First-principles data

PET-MAD-S 1.6+D3(BJ) (machine-learned potential) predicts that In₃GaPAs₃ in Pm ((100) plane strained biaxially by -2.4%) has an average volume per atom of 25.3 Å3/atom.
PET-OMat-S (machine-learned potential) predicts that SrCa in R-3m has an average volume per atom of 48.3 Å3/atom.
PBE gives CaBe2Ge2-type SrPt₂As₂ (uniaxially strained by +0.75% along [100]) a unit-cell parameter c of 9.920 Å, a mass density of 10.13 g/cm3, an average nearest-neighbor distance ⟨d_NN⟩ of 2.708 Å, a smallest first-neighbour distance of arsenic of 2.523 Å, a first-shell As bond distance (max.) of 2.615 Å and a ⟨ε_⊥⟩ of -0.278 %.
optB88-vdW predicts that ZrTaTi2Si4 in Cmmm (-2.25% biaxial strain in the (001) plane) has an electronic DOS in a window of about ±0.2 eV centered on the Fermi energy of 0.534 states/eV per atom.
LDA predicts that cubic ZrO2 in Fm-3m has a formation energy from the elements of -3.87 eV atom⁻¹. When ZrO2 (phase not stated) is measured, the formation enthalpy is -1086 kJ/mol, or -3.751 eV/atom (298 K, nonstoichiometric compound).
PBE+D3(BJ) predicts that Ge2S3Se in P3m1 has a mass density of 4.428 g/cm3, an average nearest-neighbor distance ⟨d_NN⟩ of 2.446 Å, an a-axis length of 3.462 Å, a unit-cell parameter c of 11.58 Å and an average nearest-neighbor distance at the 6-coordinate Ge site of 2.454 Å.
PET-OMat-S+D3(BJ) (machine-learned potential) predicts that Cd2PI in R3m has an incompressibility of 29 GPa.
PET-OMat-S (machine-learned potential) predicts that MgCd3Zn3Se7 in R3m (+1.5% biaxial strain in the (0001) plane) has a strain energy of 3.344 meV/atom and a direction-averaged in-plane stress σ_ip (positive for tension) of 1.298 GPa.
WC gives löllingite-type ruthenium diarsenide an average volume per atom of 17.0 Å3/atom. Experimentally, it has a volume of 16.61 Å³/atom (diffraction).
PBEsol predicts that MgZn₅O₆ (magnesium zinc oxide) in P3m1 (uniaxially strained by +2% along [11̄00]) has a strain energy of 1.549 meV/atom.
EAM (force field) gives α-zirconium in P6₃/mmc (uniaxially strained by -1% along [112̄0]) an average volume per atom of 23.3 Å3/atom. Experimentally, unstrained Zr (P63/mmc) has a volume of 23.28 Å³/atom (diffraction).
r²SCAN predicts that ZrTaTi₆Si₈ (zirconium tantalum titanium silicide) in Pmm2 (under 8 GPa) has an electronic DOS in a window of about ±0.4 eV centered on the Fermi energy of 0.516 states/eV per atom.
PBEsol gives PbAl2ZrO6 in R32 a CBM effective mass of 1.30 m₀.
r²SCAN predicts that NbW2 in I4/mmm (-1.6% biaxial strain in the (001) plane) has an electronic DOS in a window of about ±0.2 eV centered on the Fermi energy of 0.404 states/eV per atom.
PBE predicts that GaAlSb₂ (gallium aluminum antimonide) in R3m has a softest optical mode frequency at q = 0 (negative if unstable) of 47.40 cm⁻¹.
PBE gives YSc3AlN5 in R3m a Hill shear modulus of 128.3 GPa, an E_VRH of 315.1 GPa, a stiffness matrix element C11 of 369.9 GPa, a stiffness matrix element C12 of 118.0 GPa, a stiffness matrix element C13 of 86.70 GPa and a stiffness matrix element C33 of 417.1 GPa.
LDA gives face-centered cubic iridium a mass density of 23.20 g/cm3, an average nearest-neighbor distance ⟨d_NN⟩ of 2.690 Å, an a-axis length of 3.804 Å and an average nearest-neighbor distance at the 12-coordinate Ir site of 2.690 Å. Experimentally, it has a density of 22.65 g/cm³ (ccp, 293 K) and a = 3.839 Å (fcc, 298 K).
PBEsol gives Ba₃B₂As₄ in P2₁2₁2₁ (under 4 GPa) a harmonic mean of the directional hole effective masses of 1.683 m₀.
r²SCAN predicts that Cs₂Sr₂BrCl₅ in I4/mmm (remark: doubtful) has a harmonic mean of the directional hole effective masses of 1.770 m₀.
LDA gives Pb₄SSeTe₂ in C2/m (uniaxially strained by -0.75% along [100]) an a-axis length of 14.33 Å, a b-axis lattice constant of 4.378 Å, a unit-cell parameter c of 7.570 Å, a mass density of 8.486 g/cm3, an average nearest-neighbor distance ⟨d_NN⟩ of 3.020 Å and a smallest first-neighbour distance of sulfur of 2.956 Å.
LDA predicts that RuO2 in P42/mnm has an average volume per atom of 10.1 Å3/atom. Measurements on RuO2 (P42/mnm) find a volume of 10.45 Å³/atom (diffraction).
PET-MAD-S 1.6 (machine-learned potential) predicts that Sc₂InAlN₄ (scandium indium aluminum nitride) in R3m (ordered, space group R3m, 20% unlike pairs) has an energy relative to the R3̄m ordering with 40% unlike pairs of -0.084 meV/atom.
r²SCAN gives Hf₂Ti₂AlN₃ (hafnium titanium aluminum nitride) in P6₃/mmc ((0001) plane strained biaxially by +2%) a strain along the (0001) plane normal of -1.357 %.
LDA predicts that Na₆SbBi in P6̄m2 (uniaxially strained by +0.5% along [11̄00]) has a strain energy of 0.108 meV/atom and a uniaxial stress (tension positive) of 0.193 GPa.